| Crystal | Space group | Theory | Result | measured |
|---|---|---|---|---|
| CsCl-type ScAg | - | DFT (PBEsol) | a-axis lattice constant 3.382 Å; crystal density 6.559 g/cm³; mean nearest-neighbour (NN) spacing 2.929 Å | a = 3.412 Å (experimental lattice constant quoted from earlier work) |
| V10NiSnSb4 | I422 | DFT (PBE) | a-axis lattice constant 10.09 Å; lattice constant c 4.980 Å | - |